Simulation summary

DFT-r2SCAN predicts that LaSc2NO2 (P-3m1) has an E_form of -2.9 eV atom⁻¹.
optB88-vdW predicts that Y3TaN4 (Cmmm) (on the lattice of Sc3TaN4) has an electronic density of states near the Fermi level (within about 0.2 eV) of 0.193 states/eV per atom.
DFT-PBEsol gives alpha′-Ag3In (+3.6% shear strain between [110] and [001]) an electronic density of states near the Fermi level (within about 0.2 eV) of 0.295 states/eV per atom, an average v_F of 12.15 10⁵ m/s and a shear stress of 1.079 GPa.
r2SCAN+D3(BJ) predicts that Cl (Cmce) has a frequency of the lowest Γ-point optical mode (negative values denote imaginary frequencies) of 45.89 cm^-1.
DFT-r2SCAN predicts that Sn2CSi (P-6m2) has a theoretical band-gap energy of 0.0 eV.
DFT (LDA) predicts that calcium dioxide (CaO2) (C2/c) (-4.5% biaxial strain in the (001) plane) has a strain energy of 35.17 meV/atom and a mean in-plane stress σ_∥ (positive = tensile) of -11.45 GPa.
DFT-PBEsol predicts that CuPS3 (P42/mnm) (+1.2% uniaxial strain along [001]) (remark: doubtful) has a static k value of 10.
QSGW gives BaAsO3 (Fm-3m) a theoretical minimum vertical band gap of 3.412 eV.
As measured, CdGeAs2 (I-42d) has a formation enthalpy of -64.8 kJ/mol. optB86b-vdW gives chalcopyrite cadmium germanium diarsenide (remark: doubtful: it includes the strain energy of another functional's geometry) an E_form of 0.0 eV atom⁻¹.
PET-OMat-S (machine-learned potential) gives MgSeO4 (Pmn21) (remark: without LO-TO splitting) a highest phonon wavenumber at q = 0 (without LO–TO splitting) of 890 cm^-1.
r2SCAN+rVV10 gives Mg2PdAg (Fm-3m) an electronic density of states near the Fermi level (within about 0.2 eV) of 0.311 states/eV per atom, an average v_F of 11.64 10⁵ m/s, a direction-averaged Drude plasma frequency of 8.338 eV and a (ρλ)_avg over directions of 8.548 10⁻¹⁶ Ω m².
DFT-HSE06 gives Ti4Ag3Hg (I4/mmm) an electronic density of states near the Fermi level (within about 0.2 eV) of 0.956 states/eV per atom.
TASK predicts that OsPSb (Pmn21) has a CBM effective mass of 0.58 m₀.
DFT-PBEsol gives NaLi5H4At2 (C222) a CBM effective mass of 0.34 m₀.
r2SCAN+rVV10 predicts that Mo2SSe3 (P-3m1) (on the lattice of Ti2SSe3) has a mean nearest-neighbour (NN) spacing of 2.524 Å and a Mo-site bond length averaged over the 6 nearest neighbours of 2.543 Å.
Experimentally, unstrained RuO2 (P42/mnm) has a band gap of 0 eV (a metal, no gap). HSE12s predicts that ruthenia (RuO2) (P42/mnm) (+1.5% uniaxial strain along [100], other dimensions held) has a theoretical band-gap energy of 0.0 eV.